RbMoTeO6 in P312, +1% uniaxial strain along [0001], other dimensions held
functional: PBEsol
density of electronic states g(E) within roughly 0.2 eV on either side of the Fermi level: 0.194 states/eV per atom
strain energy: 0.175 meV per atom
longitudinal stress in uniaxial tension (+) or compression (−): 0.319 GPa

BaNiSn2Ge in I4mm, on the lattice of SrNiSn2Ge
functional: r2SCAN
density of electronic states g(E) within roughly 0.2 eV on either side of the Fermi level: 0.323 states/eV per atom
free-carrier plasma energy averaged over all directions: 4.003 eV
free-carrier plasma energy in the ab plane: 4.223 eV
free-carrier plasma energy in the c direction: 3.520 eV
orientation-averaged ρλ product: 20.71 10⁻¹⁶ Ω m²
resistivity–mean free path product in the basal plane: 19.00 10⁻¹⁶ Ω m²

WPdNi2Ge2 in P4mm
functional: rMS-RPBEl
density of electronic states g(E) within roughly 0.2 eV on either side of the Fermi level: 0.762 states/eV per atom

NbGeAs in I4mm
functional: HSE06
density of electronic states g(E) within roughly 0.2 eV on either side of the Fermi level: 0.370 states/eV per atom
Fermi-surface average of vF: 7.190 10⁵ m/s

CaPtLi2 in P4/mmm, on the lattice of CaPtAu2
functional: PBEsol
density of electronic states g(E) within roughly 0.2 eV on either side of the Fermi level: 0.327 states/eV per atom
free-carrier plasma energy averaged over all directions: 4.759 eV
free-carrier plasma energy in the ab plane: 4.057 eV
free-carrier plasma energy in the c direction: 5.919 eV
orientation-averaged ρλ product: 15.31 10⁻¹⁶ Ω m²
resistivity–mean free path product in the basal plane: 22.49 10⁻¹⁶ Ω m²

Zr2Se in P6_3/mmc
functional: PBEsol
density of electronic states g(E) within roughly 0.2 eV on either side of the Fermi level: 0.534 states/eV per atom

Cd2SnS2Te in P3m1
functional: r²SCAN+SOC
density of electronic states g(E) within roughly 0.2 eV on either side of the Fermi level: 0.083 states/eV per atom

Zr3ScCd4 in I4mm
functional: rVV10
density of electronic states g(E) within roughly 0.2 eV on either side of the Fermi level: 0.617 states/eV per atom

Ti3Ir2NiAl3 in P-62m, +3% biaxial strain in the (0001) plane
functional: r2SCAN
density of electronic states g(E) within roughly 0.2 eV on either side of the Fermi level: 0.359 states/eV per atom
strain energy: 26.96 meV per atom
average in-plane normal stress (+ tensile, − compressive): 9.402 GPa

TaAgAl in Imma
functional: r2SCAN
density of electronic states g(E) within roughly 0.2 eV on either side of the Fermi level: 0.479 states/eV per atom

Zr2Ag3Ge in Pmm2
functional: N12
density of electronic states g(E) within roughly 0.2 eV on either side of the Fermi level: 0.420 states/eV per atom

CaPd5Si in P4/mmm
functional: HSE12s
density of electronic states g(E) within roughly 0.2 eV on either side of the Fermi level: 0.204 states/eV per atom

Mo4Rh3Pt in Cmm2
functional: LDA
density of electronic states g(E) within roughly 0.2 eV on either side of the Fermi level: 0.632 states/eV per atom

PdAg in Pmmn
functional: LDA
density of electronic states g(E) within roughly 0.2 eV on either side of the Fermi level: 0.545 states/eV per atom
Fermi-surface average of vF: 4.404 10⁵ m/s

InB3P2As2 in Amm2
functional: TM
density of electronic states g(E) within roughly 0.2 eV on either side of the Fermi level: 0.050 states/eV per atom

AgAl3 in P2/c
functional: rev-vdW-DF2
density of electronic states g(E) within roughly 0.2 eV on either side of the Fermi level: 0.330 states/eV per atom

VCo3Al2 in P4/mmm
functional: PBEsol
density of electronic states g(E) within roughly 0.2 eV on either side of the Fermi level: 0.731 states/eV per atom
spin polarisation of the electronic states near the Fermi level: 65.14 %
highest spin magnetic moment among all atomic sites: 0.697 Bohr magnetons

HfAsP in P4/nmm
functional: TM
density of electronic states g(E) within roughly 0.2 eV on either side of the Fermi level: 0.346 states/eV per atom

fcc Ir in Fm-3m
functional: r²SCAN+D3(BJ)
density of electronic states g(E) within roughly 0.2 eV on either side of the Fermi level: 0.874 states/eV per atom
Fermi-surface average of vF: 8.206 10⁵ m/s
free-carrier plasma energy averaged over all directions: 10.90 eV
orientation-averaged ρλ product: 3.701 10⁻¹⁶ Ω m²
measured: Ir (Fm-3m): product of resistivity and mean free path 3.8 10⁻¹⁶ Ω m² (film, 295 K, by Fuchs' model, Fuchs-Sondheimer fit of resistivity against thickness)

CaCuRuGe2 in I-4m2
functional: HSE12
density of electronic states g(E) within roughly 0.2 eV on either side of the Fermi level: 0.438 states/eV per atom

SrFePtP2 in I-4m2
functional: r2SCAN
density of electronic states g(E) within roughly 0.2 eV on either side of the Fermi level: 0.486 states/eV per atom

LaZnSbN in R3m, on the lattice of LaZnAsN
functional: HSEsol+SOC
density of electronic states g(E) within roughly 0.2 eV on either side of the Fermi level: 0.316 states/eV per atom
Fermi-surface average of vF: 6.183 10⁵ m/s

Fe3PdO in Pm-3m, on the lattice of Fe3PdN
functional: optB86b-vdW+SOC
density of electronic states g(E) within roughly 0.2 eV on either side of the Fermi level: 0.871 states/eV per atom
highest spin magnetic moment among all atomic sites: 2.517 Bohr magnetons
largest orbital moment magnitude on any atom: 0.066 Bohr magnetons

Pt3In2Cu in P-3m1
functional: OFR2
density of electronic states g(E) within roughly 0.2 eV on either side of the Fermi level: 0.404 states/eV per atom